When AgGaSe2 (I-42d) is measured, the highest zone-centre phonon is 252.1 cm⁻¹ (polarised infrared spectroscopy). When tetragonal silver gallium selenide AgGaSe2 (P-4m2) is calculated with GGA-PBEsol (remark: without LO-TO splitting), the highest phonon wavenumber at q = 0 (without LO–TO splitting) is 259 cm⁻¹.

When HfZrZnIn (I4/mmm) is calculated with HSE, the calculated band-gap energy is 0.00 eV.

When GaAl4As5 (I-4m2) is calculated with HSEsol, the calculated smallest valence-to-conduction band gap at the same k-point is 2.066 eV.

When Al3As2N (Cmc21) is calculated with r²SCAN, the harmonic mean of the directional hole effective masses is 0.522 m_0, the frequency of the highest optical mode at Γ in the computed cell is 625.9 cm⁻¹ and the enthalpy of mixing ΔH_mix from the P63mc end members AlN and AlAs is 153.2 meV/atom.

Experiment gives YN (Fm-3m) an electron mobility of 10.4 cm²/(V s) (film, 7.7e+19 carriers per cm³, 298 K, Hall mobility). When hexagonal yttrium nitride YN (P63/mmc) is calculated with PBEsol on HSE06 bands with spin–orbit coupling, the direction-averaged μe at 300 K is 155.0 cm²/Vs, the mobility of electrons within the basal plane at T = 300 K is 118.8 cm²/Vs, the c-axis component of the electron mobility tensor at 300 K is 227.4 cm²/Vs, the μp at 300 K (isotropic average) is 134.3 cm²/Vs, the hole drift mobility μp (⊥ c, T = 300 K) is 75.85 cm²/Vs and the hole drift mobility μp (∥ c, T = 300 K) is 251.1 cm²/Vs.

When orthorhombic barium calcium beryllium antimonide BaCaBeSb2 (Cmc21) (external pressure of 1 GPa) is calculated with r²SCAN, the longest Be–X distance (X = first-shell neighbor) is 2.682 Å and the dilatation ΔV/V is -2.349 %.

We ran r²SCAN on tetragonal copper cadmium gallium selenide CuCd2GaSe4 (I-4) ((110) biaxial strain, ε = -1.2%) and found that its calculated smallest valence-to-conduction band gap at the same k-point is 0.505 eV.

When tetragonal cesium sodium lithium selenide CsNaLi2Se2 (P4mm) is calculated with PET-MAD-S 1.6 (machine-learned potential) (remark: without LO-TO splitting), the highest phonon wavenumber at q = 0 (without LO–TO splitting) is 385 cm⁻¹.

We ran HSE on tetragonal magnesium rhodium nickel carbide MgRh2NiC (P4/mmm) and found that its electronic DOS in a window of about ±0.2 eV centered on the Fermi energy is 0.077 states/eV per atom, its Hill-averaged shear modulus GH is 103.2 GPa, its Hill-averaged Young's modulus is 267.1 GPa, its elastic constant C11 is 410.8 GPa, its elastic constant C12 is 150.7 GPa and its elastic constant C13 is 122.8 GPa.

When MgHgSe2 (P21/m) is calculated with MS2, the calculated band-gap energy is 0.80 eV.

When orthorhombic calcium oxide CaO2 (Immm) is calculated with HSE, the minimum optical phonon frequency ω_min at the Γ point (imaginary modes negative) is 227.9 cm⁻¹.

When Ge3PbC4 (P-6m2) is calculated with GFN1-xTB (tight binding) (remark: doubtful: it relaxed to a cell whose proportions differ from the given one's by over 8%), the harmonic mean of the directional hole effective masses is 0.406 m_0.

We ran HSEsol on tetragonal Fe2RuIn3 intermetallic (P4/mmm) (remark: doubtful: the cell isn't fully relaxed) and found that its electronic DOS in a window of about ±0.2 eV centered on the Fermi energy is 0.338 states/eV per atom, its electron spin polarization in an energy window around EF is -41.18 % and its highest spin magnetic moment among all atomic sites is 3.008 Bohr magnetons.

When trigonal AlSiS3 (P-31m) is calculated with HSE, the theoretical density is 2.614 g/cm^3, the mean nearest-neighbour distance is 2.202 Å, the a-axis lattice constant is 5.959 Å, the unit-cell edge length c is 6.248 Å and the mean shortest distance from S to any other atom is 2.151 Å.

We ran PET-OMat-S (machine-learned potential) on monoclinic InGa3N3Sb (Pm) (remark: without LO-TO splitting) and found that its highest phonon wavenumber at q = 0 (without LO–TO splitting) is 676 cm⁻¹.

We ran GGA-PBEsol on monoclinic Ga3AlNAs3 (Pm) ((001) biaxial strain, ε = +1%) and found that its volume per atom is 19.3 Å3/atom.

When tetragonal Hf2Sn intermetallic (I4/mmm) is calculated with HSE, the bulk elastic modulus is 120 GPa.

We ran MEAM (force field) on 27R-SiC (R3m) (-3% uniaxial strain along [1-100]) and found that its E_strain is 10.59 meV/atom and its uniaxial stress (tension positive) is -10.77 GPa.

In the lab, YNbO4 (C2/c) shows a volume of 12.36 Å³/atom (diffraction). We ran MACE-MPA-0 (machine-learned potential) on orthorhombic yttrium niobium oxide YNbO4 (Cmc21) and found that its volume per atom is 13.8 Å3/atom.

When monoclinic Mg3CdS3Se (Cm) is calculated with AM05, the volume per atom is 24.2 Å3/atom.

When tetragonal ScTiCu4SiAl (P4/mmm) is calculated with rMS-RPBEl, the electronic DOS in a window of about ±0.2 eV centered on the Fermi energy is 0.335 states/eV per atom.

We ran SG4 on trigonal calcium magnesium oxide Ca2MgO3 (P-3m1) and found that its harmonic mean of the directional hole effective masses is 0.882 m_0, its Hill-averaged shear modulus GH is 79.69 GPa, its Hill-averaged Young's modulus is 196.8 GPa, its elastic constant C11 is 221.8 GPa and its elastic constant C12 is 78.34 GPa.

We ran HSE on wurtzite-derived ZnSiN2 ((001) biaxial strain, ε = +1%) and found that its calculated smallest valence-to-conduction band gap at the same k-point is 5.123 eV.

When tetragonal Y3PtNi2 intermetallic (P4/mmm) is calculated with BEEF-vdW, the E_f is -0.68 eV atom⁻¹.

We ran DFT-LDA on tetragonal PtRh3 intermetallic (P4/mmm) (constrained to the PtAu3 lattice) and found that its electronic DOS in a window of about ±0.2 eV centered on the Fermi energy is 1.944 states/eV per atom and its Fermi-surface average of vF is 3.046 10⁵ m/s.

We ran GGA-PBEsol on monoclinic potassium gallium yttrium oxide K2GaYO4 (P2/m) and found that its bulk elastic modulus is 98 GPa.

When triclinic Hg2SiSeS3 (P1) is calculated with GGA-PBEsol, the E_f is -0.39 eV atom⁻¹.

When tetragonal indium gallium aluminum antimonide InGa2AlSb4 (I-4) ([110] axis strained uniaxially by +1%) is calculated with r²SCAN, the volume per atom is 30.6 Å3/atom.

We ran r²SCAN on orthorhombic ordered Mo0.25W0.75 (Immm) ((010) biaxial strain, ε = +1%) and found that its longest Mo–X distance (X = first-shell neighbor) is 2.768 Å and its (010) out-of-plane strain is -0.811 %.

When rhombohedral nickel fluoride NiF3 (R-3c) (constrained to the PdF3 lattice) is calculated with MACE-MPA-0 (machine-learned potential) (remark: without LO-TO splitting), the highest phonon wavenumber at q = 0 (without LO–TO splitting) is 356 cm⁻¹.

We ran r²SCAN on orthorhombic hafnium tantalum niobium carbide HfTaNbC2 (Imm2) ((001) biaxial strain, ε = -1%) and found that its minimum optical phonon frequency ω_min at the Γ point (imaginary modes negative) is 124.9 cm⁻¹.

We ran DFT-LDA on cubic magnesium yttrium oxide MgY3O (Pm-3m) and found that its volume per atom is 21.0 Å3/atom.